C6H18BGaO (P21/c): calculated and measured properties

Volume: measured: 9.26 Å³/atom (190 K, diffraction) | calculated: PET-OMAD-S+D3(BJ) (machine-learned potential) 8.052 Å³/atom; rVV10 8.441 Å³/atom; HSE06+D3 8.574 Å³/atom